Compound	Symmetry	Method	Result	measured
MgTi4N2(010) surface	Cmcm, No. 63	r²SCAN	work function 3.05 eV	-
OsSn	P2_13, No. 198	r²SCAN	G 81 GPa; Young's modulus 212 GPa	-
ordered Cd0.25Zn0.75O	P3m1, No. 156	HSE	computed Eg^dir 1.71 eV	Cd0.25Zn0.75O (alloy, P63mc): band gap = 2.46 eV (film, near-band-edge luminescence)
Ho4PtCu3	Im-3m	r²SCAN	G 40 GPa; Young's modulus 106 GPa	-
Mg4Nb6O19	I23	HSE	computed Eg^dir 3.84 eV	-
Mn3Co3Ga2	P-4m2	r2SCAN, harmonic	lowest Γ-point optical phonon frequency (r2SCAN, negative if imaginary) 124 1/cm; r2SCAN wavenumber of the highest optical mode at Γ excluding the non-analytical term 302 1/cm; lowest cell-doubling phonon frequency (r2SCAN, negative if imaginary) 85 1/cm; frequency of the leading phonon instability in r²SCAN (negative, 0 if no mode is unstable) 0 1/cm; highest phonon frequency calculated with r2SCAN 302 1/cm; mean phonon wavenumber at the r²SCAN level 207 1/cm	-
NiTiF6	R-3, No. 148	HSE	computed band gap 5.00 eV	-
Hg2CdTe2Se(310) surface	Cmc2_1, No. 36	r2SCAN+rVV10	γ_surf 0.27 J/m^2	-